Calculated properties

FeAl3 (iron trialuminide) in P4_2/mnm, keeping the FeIn3 lattice; r2SCAN+rVV10; calculated band gap 0.63 eV
Rh2Cu intermetallic in I4/mmm; HSE06; calculated band gap 0.00 eV
Al1 As1 Ga3 Sb3 in Pmm2, biaxially strained by -1.2% in the (100) plane; HLE17; calculated band gap 0.47 eV
Ga2 Se2 Te1 in I4_1md, ε = -3% along [001], all other strain components zero; HSEsol; calculated band gap 2.44 eV
Pb2SeTe in Pmm2; HSE06; calculated band gap 0.82 eV; vs experiment: PbSe0.5Te0.5 (alloy, Fm-3m): band gap = 0.3 eV (300 K, optical gap)
AgPt intermetallic in P4/mmm, (1,1) superlattice; PBEsol; calculated band gap 0.00 eV
Pd3Ag in Pm-3m, -2.25% biaxial strain in the (001) plane, other dimensions held; HSE06; calculated band gap 0.00 eV
K2CuIrH6 (potassium copper iridium hydride) in P-3m1, biaxially strained by -0.5% in the (0001) plane; evGW0@PBEsol; calculated band gap 3.75 eV